Computed values

Task: estimate the LDA result for rock-salt rubidium iodide.
Answer: shear modulus (Hill average) 6.29 GPa, Young's modulus (Hill average) 16.54 GPa, elastic constant C11 38.06 GPa, elastic constant C12 3.18 GPa, elastic constant C44 2.66 GPa and Poisson's ratio (Hill average) 0.314
In experiments on it, the shear modulus is 4.99 GPa (rock salt, 295 K, Hill average of measured single-crystal constants, ultrasonic pulse), the Young's modulus is 13.04 GPa (NaCl structure, polycrystal, 298 K, Voigt-Reuss-Hill average of single-crystal constants, from single-crystal elastic constants), the C11 is 25.73 GPa (NaCl type, single crystal, 298 K), the C12 is 3.776 GPa (300 K), the C44 is 2.81 GPa (single crystal, 240 K) and the Poisson's ratio is 0.309 (298.15 K).

Q: What does PET-OMat-S (machine-learned potential) give for wurtzite cadmium sulfide in P6<sub>3</sub>mc?
A: The mean lattice thermal conductivity at 300 K is 14.99 W/(m K), the lattice thermal conductivity across the c axis at 300 K is 14.50 W/(m K), the lattice thermal conductivity along the c axis at 300 K is 15.97 W/(m K) and the mean lattice thermal conductivity at 300 K with a single isotope of each element is 15.71 W/(m K).
Measurements on it find a thermal conductivity of 15.91 W/(m K) (298 K), a thermal conductivity of 14 W/(m K) (greenockite, in the basal plane) and a thermal conductivity of 20 W/(m K) (along c, 300 K).

Q: What does GW (G0W0 from PBE) give for Be1 S2 Zn1 in P3m1 (uniaxial [0001] strain of +1%)?
A: The theoretical smallest direct gap is 4.496 eV.

Task: estimate the GGA-PBEsol result for D022 niobium trialuminide (at p = 10 GPa).
Answer: Drude plasma energy (mean over directions) 1.730 eV, Drude plasma energy (in the basal plane) 1.699 eV, Drude plasma energy (along c) 1.791 eV, resistivity times mean free path, ρλ (mean over directions) 81.94 10⁻¹⁶ Ω m² and resistivity times mean free path, ρλ (in the basal plane) 81.68 10⁻¹⁶ Ω m²

Task: estimate the GGA-PBEsol result for Mg1 S3 Zn2 in I-4m2 (remark: without LO-TO splitting).
Answer: highest zone-center phonon frequency 386 cm-1

Q: What does GGA-PBEsol give for cubic boron phosphide (at p = 6 GPa)?
A: The lattice constant a is 4.471 Å, the density is 3.105 g/cm³, the mean distance to the nearest neighbour is 1.936 Å, the shortest distance from P to its first shell of neighbours is 1.936 Å, the longest distance from P to its first shell of neighbours is 1.936 Å and the change in volume is -3.277 %.
In the lab, BP (diamond-like, F-43m) at ambient pressure shows a density of 2.966 g/cm³. In the lab, BP (sphalerite, F-43m) at ambient pressure shows a = 4.538 Å (298 K, low-temperature form).

Task: estimate the LDA result for L10 PtCd.
Answer: density of states within about 0.2 eV of the Fermi level 0.256 states/eV per atom and mean Fermi velocity 10.82 10⁵ m/s

Q: What does GW (G0W0 from PBE) give for magnesium cyanamide (MgCN<sub>2</sub>) in R-3m ((0001) in-plane biaxial strain of +2.4%)?
A: The theoretical smallest direct gap is 6.403 eV.